Computed values

[r2SCAN] Sr5Nb4O15 in #165: formation energy = -3.2 eV per atom
[r2SCAN] lithiophilite (LMP): formation energy = -2.4 eV per atom
[QSGW] huanzalaite (magnesium tungsten oxide), geometry optimized with r2SCAN: theoretical least direct gap = 6.52 eV [experiment: band gap 4.95 eV (77 K, excitation threshold of thermally stimulated luminescence)]
[revPBE] Ni3(BO3)2 in Pnnm: spin moment of Ni = 1.57 μB